HfAlS2 (R-3m, #166) by HSE06 => electronic density of states near the Fermi level (within about 0.2 eV) 0.325 states/eV per atom
Fe3Pt (P4/mmm, #123) by MVS => electronic density of states near the Fermi level (within about 0.2 eV) 0.595 states/eV per atom, mean magnitude of the group velocity on the Fermi surface 3.848 10⁵ m/s, spin polarisation near the Fermi level -56.81 %, maximum site-projected spin moment 3.099 Bohr magnetons; vs experiment: Fe3Pt (Pm-3m): ordered moment = 2.7 μB (for Fe)
BeFe2Si (P4/mmm) by PBEsol => electronic density of states near the Fermi level (within about 0.2 eV) 0.873 states/eV per atom, mean magnitude of the group velocity on the Fermi surface 3.289 10⁵ m/s, spin polarisation near the Fermi level -51.13 %, maximum site-projected spin moment 0.607 Bohr magnetons, isotropic Poisson ratio (VRH) 0.260, longitudinal wave velocity of the polycrystalline aggregate 7.944 km/s
HfTaS2Se2 (C2/m), -0.75% biaxial strain in the (100) plane by OFR2 => electronic density of states near the Fermi level (within about 0.2 eV) 0.355 states/eV per atom
CaTcF6 (R-3, #148), biaxially strained by -1% in the (0001) plane by LDA (remark: doubtful: the average over energy may be far from the value at the Fermi level itself, and can even change the other way) => electronic density of states near the Fermi level (within about 0.2 eV) 1.859 states/eV per atom
Co2PtPd (Pmmm, #47) by LDA => electronic density of states near the Fermi level (within about 0.2 eV) 1.154 states/eV per atom, mean magnitude of the group velocity on the Fermi surface 3.094 10⁵ m/s, spin polarisation near the Fermi level -65.28 %, VRH shear modulus G 124.2 GPa, VRH-averaged elastic modulus E 320.6 GPa, maximum site-projected spin moment 1.779 Bohr magnetons
Ga5N3As2 (Cm) by r2SCAN => electronic density of states near the Fermi level (within about 0.2 eV) 0.034 states/eV per atom
SrPtSb (P63/mmc, #194) by OFR2 => electronic density of states near the Fermi level (within about 0.2 eV) 0.806 states/eV per atom